Computed values

DFT-PBEsol gives chromite (FeCr2O4) (+2% uniaxial deformation along [110]) an atomic volume of 10.2 Å³ per atom. In experiments on unstrained FeCr2O4 (Fd-3m), the volume is 10.50 Å³/atom (diffraction). DFT-PBE gives BaSrAl7Ge (No. 99) an atomic volume of 23.0 Å³ per atom. PET-MAD-S 1.6 (machine-learned potential) predicts that Cs2Pb2Cl3Br3 (No. 115) has an atomic volume of 39.3 Å³ per atom. DFT (r2SCAN) gives SrHfO3 (No. 63) an atomic volume of 13.6 Å³ per atom. rev-vdW-DF2 gives Sn2SiS4 (No. 14) (+4.5% uniaxial deformation along [010]) an atomic volume of 24.6 Å³ per atom. MEAM (force field) gives MnFe5Co (Cm) (+1% biaxial strain in the (100) plane) an atomic volume of 11.9 Å³ per atom. DFT-PBE gives InGaAs2 (No. 156) an atomic volume of 26.7 Å³ per atom. MACE-MPA-0+D3(BJ) (machine-learned potential) predicts that PrBiTe2Cl2 (No. 99) (+1% uniaxial deformation along [110]) has an atomic volume of 28.0 Å³ per atom. PBE+D3(BJ) gives MoCrS6 (No. 6) an atomic volume of 24.6 Å³ per atom. SevenNet-l3i5+D3(BJ) (machine-learned potential) predicts that gray As (R-3m) (+1.2% uniaxial strain along [1-100]) has an atomic volume of 21.3 Å³ per atom. When unstrained As (R-3m) is measured, the volume is 21.30 Å³/atom (4 K, diffraction). DFT (LDA) gives MnVS3 (No. 12) an atomic volume of 17.2 Å³ per atom. DFT-PBEsol predicts that VWO5 (No. 107) (at p = 20 GPa) has an atomic volume of 14.1 Å³ per atom. DFT (r2SCAN) gives GeSiO4 (No. 186) an atomic volume of 18.7 Å³ per atom. MACE-MPA-0+D3(BJ) (machine-learned potential) predicts that PI3 (No. 148) (-0.5% uniaxial deformation along [1-100]) (remark: doubtful: it relaxed to a cell whose proportions differ from the given one's by over 8%) has an atomic volume of 33.0 Å³ per atom. DFT (r2SCAN) gives Pd2AuHg (No. 225) an atomic volume of 17.0 Å³ per atom. PET-OMat-S (machine-learned potential) predicts that W3Mo2N5 (Cm) (+1% biaxial strain in the (100) plane) has an atomic volume of 10.4 Å³ per atom.